Computed values

crystal, space group, case, method, remark, B0 [GPa], lab value
LiRuZn2, Fm-3m, -, PET-OMAD-S (machine-learned potential), -, 121, -
S (elemental sulfur), P3_121, -, PBEsol+D3, -, 23, "S (orthorhombic, Fddd): bulk modulus 7.7 GPa"
Ag (metallic silver), -, -, GFN1-xTB (tight binding), -, 113, "bulk modulus 101.2 GPa (single crystal, from literature single-crystal elastic constants)"
ZrSSe, P3m1, -, rev-vdW-DF2, -, 36, -
AlSb (aluminium antimonide), I-4m2, -, PET-OMAD-S (machine-learned potential), doubtful: the cell is unstable against strain in DFT, 64, "AlSb (zincblende, F-43m): bulk modulus 58.2 GPa"
Al2PAs, R3m, -, PET-OMat-S (machine-learned potential), -, 74, -
PbSi4C5, R3m, -, PBE, -, 177, -
B2NP, P3m1, -, PBE, -, 213, -
AlB2 (aluminium diboride), P6/mmm, -, LDA, -, 194, bulk modulus 170 GPa
WMo3N4, P3m1, "ordered, space group P3m1, 12% unlike pairs", PET-OMat-S (machine-learned potential), -, 358, -
HfV2MoN4, P2/m, -, SevenNet-l3i5 (machine-learned potential), -, 258, -
WRu3, Pm-3m, at the lattice parameters of NbRu3, PET-OMat-S (machine-learned potential), -, 257, -
Sc3NiBC3, Cm, -, SevenNet-0 (machine-learned potential), -, 148, -
Ti3YN, Pm-3m, -, SevenNet-l3i5 (machine-learned potential), -, 94, -
Pt4AgZnIn2, P4/mmm, -, PET-OMat-S (machine-learned potential), -, 153, -
WN (tungsten mononitride), P6_3/mmc, -, LDA, -, 408, "WN (P-6m2): bulk modulus 342 GPa (powder, hydrostatic volume compression)"